[vdW-DF2] HfZrAl3 (C2) (remark: doubtful: it includes the strain energy of another functional's geometry): enthalpy of formation = -0.44 eV/atom
[hybrid DFT (HSE06)] rhombohedral lead metastannate (R-3c): V/N = 13.4 Å3/atom; vs experiment: PbSnO3 (Fd-3m): volume = 15.39 Å³/atom (diffraction)
[r²SCAN+D3(BJ)-ATM+SOC] tetragonal HfV2Ga4 (I4/mmm), (101)-oriented surface, 4.0 Å thick film (remark: doubtful: it includes the strain energy of another functional's geometry): surface energy per unit area = 1.76 J m-2
[DFT-LDA] trigonal Sc3In2AlN6 (P-3m1), neutral In vacancy (VIn), simulation box of 36 atoms (remark: doubtful): total magnetization of the cell = 0.028 Bohr magnetons, largest on-site spin moment = 0.006 Bohr magnetons
[sX-LDA] tetragonal Ca2MgAu (P4/mmm), (110)-oriented surface, 7.6 Å thick film (remark: doubtful): DOS near E_F (about ±0.2 eV) = 0.768 states/eV per atom
[DFT (r2SCAN)] beta-K2SO4-type dibarium silicate, Sc-on-Ba substitution (ScBa) (20-fold site), substituted fraction x = 1/8: ΔE_sub = 2.14 eV
[HSEsol] monoclinic Pb3SSe2 (P2_1/m), (100)-oriented surface, 14.8 Å thick film: E_vac − E_CBM = 3.97 eV
[DFT (r2SCAN)] Sc4Sb3Te (Cmmm), neutral Sb vacancy (site 1 of 2), 32-atom cell, from the pure elements: E_f = 3.57 eV